formula	space group	system	method	remark	result	measured
GaMn2ZnO6	#1	600 K	r2SCAN+U	-	lattice contribution to the thermal conductivity 4.3 W/mK; phonon thermal conductivity of the isotopically pure crystal 4.3 W/mK; κph with boundary scattering for 100 nm grains 3.3 W/mK; phonon thermal diffusivity 1.1 mm²/s; isochoric heat capacity per unit volume 3.89 MJ/(m³ K); heat-capacity-weighted anharmonic phonon linewidth as a percentage of frequency 4.1	-
Mo3Al8	C2/m	at 300 K	DFT (r2SCAN)	-	phonon thermal conductivity along the a axis 14 W/mK; κ_lat (b axis) 15 W/mK; κ_lat (c axis) 13 W/mK	-
IrSe2F	#160	600 K	r2SCAN+rVV10	-	phonon thermal conductivity along the a axis 5.7 W/mK; κ_lat (b axis) 5.7 W/mK	-
PtNiS4	#10	600 K	r2SCAN+rVV10	-	phonon thermal conductivity along the a axis 30 W/mK; κ_lat (b axis) 45 W/mK; κ_lat (c axis) 4.2 W/mK	-
Hf3Ge2	#127	600 K	DFT (r2SCAN)	metallic, and in good metals electrons carry most of the heat; by r2SCAN, their part is 16 W/(m K) at 300 K; the lattice part leaves out scattering by electrons, so may be too high	phonon thermal conductivity along the a axis 5.6 W/mK; κ_lat (b axis) 5.6 W/mK; κ_lat (c axis) 6.1 W/mK	-
Cr4AlCuTe8	#216	600 K	r2SCAN+rVV10	-	lattice contribution to the thermal conductivity 4.3 W/mK; phonon thermal conductivity of the isotopically pure crystal 4.4 W/mK; κph with boundary scattering for 100 nm grains 2.4 W/mK; phonon thermal diffusivity 2.7 mm²/s; isochoric heat capacity per unit volume 1.58 MJ/(m³ K); heat-capacity-weighted anharmonic phonon linewidth as a percentage of frequency 3.5	-
GaInCu2Se4	#82	300 K	DFT (r2SCAN)	-	lattice contribution to the thermal conductivity 6.4 W/mK; phonon thermal conductivity of the isotopically pure crystal 6.4 W/mK; κph with boundary scattering for 100 nm grains 2.5 W/mK; phonon thermal diffusivity 3.8 mm²/s; isochoric heat capacity per unit volume 1.70 MJ/(m³ K); heat-capacity-weighted anharmonic phonon linewidth as a percentage of frequency 2.4	-
LuSF	R-3m	at 600 K	DFT (r2SCAN)	-	phonon thermal conductivity along the a axis 2.7 W/mK; κ_lat (b axis) 2.7 W/mK; κ_lat (c axis) 2.8 W/mK	-
MgCa2AsP	#36	300 K	DFT (r2SCAN)	-	lattice contribution to the thermal conductivity 3.6 W/mK; phonon thermal conductivity of the isotopically pure crystal 3.6 W/mK; κph with boundary scattering for 100 nm grains 2.5 W/mK; phonon thermal diffusivity 2.3 mm²/s; isochoric heat capacity per unit volume 1.56 MJ/(m³ K); heat-capacity-weighted anharmonic phonon linewidth as a percentage of frequency 1.2	-
CaSr2Se3	#164	600 K	r2SCAN+rVV10	-	phonon thermal conductivity along the a axis 4.1 W/mK; κ_lat (b axis) 4.1 W/mK; κ_lat (c axis) 4.1 W/mK	-
ZnCo2S4	Fd-3m	at 300 K	DFT (r2SCAN)	-	lattice contribution to the thermal conductivity 28 W/mK; phonon thermal conductivity of the isotopically pure crystal 28 W/mK; κph with boundary scattering for 100 nm grains 11 W/mK; phonon thermal diffusivity 12 mm²/s; isochoric heat capacity per unit volume 2.26 MJ/(m³ K); heat-capacity-weighted anharmonic phonon linewidth as a percentage of frequency 0.47	-
MoW3S8	#187	600 K	r2SCAN+rVV10	-	lattice contribution to the thermal conductivity 59 W/mK; phonon thermal conductivity of the isotopically pure crystal 67 W/mK; κph with boundary scattering for 100 nm grains 23 W/mK; phonon thermal diffusivity 27 mm²/s; isochoric heat capacity per unit volume 2.19 MJ/(m³ K); heat-capacity-weighted anharmonic phonon linewidth as a percentage of frequency 0.35	-
Y2HfS5	Pnma	at 300 K	DFT (r2SCAN)	-	phonon thermal conductivity along the a axis 2.8 W/mK; κ_lat (b axis) 3.8 W/mK; κ_lat (c axis) 3.4 W/mK	-
In2ZnSe4	#111	600 K	r2SCAN+rVV10	-	phonon thermal conductivity along the a axis 2.8 W/mK; κ_lat (b axis) 2.8 W/mK; κ_lat (c axis) 2.7 W/mK	-
NbO2	#5	300 K	DFT (r2SCAN)	metallic, and in good metals electrons carry most of the heat; the lattice part leaves out scattering by electrons, so may be too high	lattice contribution to the thermal conductivity 6.1 W/mK; phonon thermal conductivity of the isotopically pure crystal 6.1 W/mK; κph with boundary scattering for 100 nm grains 4.1 W/mK; phonon thermal diffusivity 2.5 mm²/s; isochoric heat capacity per unit volume 2.47 MJ/(m³ K); heat-capacity-weighted anharmonic phonon linewidth as a percentage of frequency 1.9	NbO2 (I41/a): thermal conductivity = 3 W/(m K) (film, 68 nm, in the basal plane, 295 K, time-domain thermoreflectance)
CaGe2NbO7	#5	300 K	DFT (r2SCAN)	-	lattice contribution to the thermal conductivity 1.9 W/mK; phonon thermal conductivity of the isotopically pure crystal 1.9 W/mK; κph with boundary scattering for 100 nm grains 1.7 W/mK; phonon thermal diffusivity 0.80 mm²/s; isochoric heat capacity per unit volume 2.35 MJ/(m³ K); heat-capacity-weighted anharmonic phonon linewidth as a percentage of frequency 6.0	-
Y2GeO7C	#2	600 K	DFT (r2SCAN)	-	lattice contribution to the thermal conductivity 2.0 W/mK; phonon thermal conductivity of the isotopically pure crystal 2.0 W/mK; κph with boundary scattering for 100 nm grains 1.8 W/mK; phonon thermal diffusivity 0.67 mm²/s; isochoric heat capacity per unit volume 3.04 MJ/(m³ K); heat-capacity-weighted anharmonic phonon linewidth as a percentage of frequency 4.3	-
GaZnON	#26	300 K	DFT (r2SCAN)	-	phonon thermal conductivity along the a axis 40 W/mK; κ_lat (b axis) 34 W/mK; κ_lat (c axis) 39 W/mK	-
Sr4Se3S	#166	600 K	r2SCAN+rVV10	-	lattice contribution to the thermal conductivity 4.1 W/mK; phonon thermal conductivity of the isotopically pure crystal 4.1 W/mK; κph with boundary scattering for 100 nm grains 3.2 W/mK; phonon thermal diffusivity 2.9 mm²/s; isochoric heat capacity per unit volume 1.39 MJ/(m³ K); heat-capacity-weighted anharmonic phonon linewidth as a percentage of frequency 2.2	-
FeOF	Pnma	at 300 K	r2SCAN+U	-	phonon thermal conductivity along the a axis 5.2 W/mK; κ_lat (b axis) 11 W/mK; κ_lat (c axis) 6.3 W/mK	-
TiMnCa2O6	#14	300 K	r2SCAN+U	-	phonon thermal conductivity along the a axis 6.9 W/mK; κ_lat (b axis) 6.8 W/mK; κ_lat (c axis) 7.2 W/mK	-
BiInNi2Zr2	#122	300 K	DFT (r2SCAN)	-	phonon thermal conductivity along the a axis 11 W/mK; κ_lat (b axis) 11 W/mK; κ_lat (c axis) 8.5 W/mK	-
spinel Cr2CoO4	-	300 K	r2SCAN+U	-	lattice contribution to the thermal conductivity 54 W/mK; phonon thermal conductivity of the isotopically pure crystal 54 W/mK; κph with boundary scattering for 100 nm grains 21 W/mK; phonon thermal diffusivity 19 mm²/s; isochoric heat capacity per unit volume 2.88 MJ/(m³ K); heat-capacity-weighted anharmonic phonon linewidth as a percentage of frequency 0.44	-
Ta4Ti2Ba7O21	#166	300 K	DFT (r2SCAN)	-	lattice contribution to the thermal conductivity 3.4 W/mK; phonon thermal conductivity of the isotopically pure crystal 3.4 W/mK; κph with boundary scattering for 100 nm grains 2.6 W/mK; phonon thermal diffusivity 1.4 mm²/s; isochoric heat capacity per unit volume 2.38 MJ/(m³ K); heat-capacity-weighted anharmonic phonon linewidth as a percentage of frequency 1.9	-
CoSF	#10	300 K	DFT (r2SCAN)	-	lattice contribution to the thermal conductivity 8.5 W/mK; phonon thermal conductivity of the isotopically pure crystal 8.5 W/mK; κph with boundary scattering for 100 nm grains 6.2 W/mK; phonon thermal diffusivity 3.2 mm²/s; isochoric heat capacity per unit volume 2.69 MJ/(m³ K); heat-capacity-weighted anharmonic phonon linewidth as a percentage of frequency 1.6	-
V2MoF8	C2/m	at 600 K	r2SCAN+U	-	lattice contribution to the thermal conductivity 2.9 W/mK; phonon thermal conductivity of the isotopically pure crystal 2.9 W/mK; κph with boundary scattering for 100 nm grains 2.5 W/mK; phonon thermal diffusivity 0.93 mm²/s; isochoric heat capacity per unit volume 3.09 MJ/(m³ K); heat-capacity-weighted anharmonic phonon linewidth as a percentage of frequency 5.5	-
ZrSe2S	#11	600 K	r2SCAN+rVV10	-	phonon thermal conductivity along the a axis 3.0 W/mK; κ_lat (b axis) 6.5 W/mK; κ_lat (c axis) 0.69 W/mK	-
Ba2GeP2	#14	300 K	r2SCAN+rVV10	-	lattice contribution to the thermal conductivity 2.3 W/mK; phonon thermal conductivity of the isotopically pure crystal 2.3 W/mK; κph with boundary scattering for 100 nm grains 1.5 W/mK; phonon thermal diffusivity 1.7 mm²/s; isochoric heat capacity per unit volume 1.33 MJ/(m³ K); heat-capacity-weighted anharmonic phonon linewidth as a percentage of frequency 1.7	-
Ca2MnGaO5	Pnma	at 300 K	r2SCAN+U	-	lattice contribution to the thermal conductivity 3.8 W/mK; phonon thermal conductivity of the isotopically pure crystal 3.8 W/mK; κph with boundary scattering for 100 nm grains 3.1 W/mK; phonon thermal diffusivity 1.4 mm²/s; isochoric heat capacity per unit volume 2.70 MJ/(m³ K); heat-capacity-weighted anharmonic phonon linewidth as a percentage of frequency 2.9	-
PaS2I	Pmmn	at 600 K	r2SCAN+rVV10	-	lattice contribution to the thermal conductivity 1.7 W/mK; phonon thermal conductivity of the isotopically pure crystal 1.7 W/mK; κph with boundary scattering for 100 nm grains 1.4 W/mK; phonon thermal diffusivity 1.3 mm²/s; isochoric heat capacity per unit volume 1.36 MJ/(m³ K); heat-capacity-weighted anharmonic phonon linewidth as a percentage of frequency 2.5	-
La3SbN2	#59	300 K	DFT (r2SCAN)	-	phonon thermal conductivity along the a axis 3.7 W/mK; κ_lat (b axis) 3.1 W/mK; κ_lat (c axis) 3.0 W/mK	-
TaCrMn2O6	#146	600 K	r2SCAN+U	-	lattice contribution to the thermal conductivity 3.0 W/mK; phonon thermal conductivity of the isotopically pure crystal 3.0 W/mK; κph with boundary scattering for 100 nm grains 2.2 W/mK; phonon thermal diffusivity 0.84 mm²/s; isochoric heat capacity per unit volume 3.52 MJ/(m³ K); heat-capacity-weighted anharmonic phonon linewidth as a percentage of frequency 5.9	-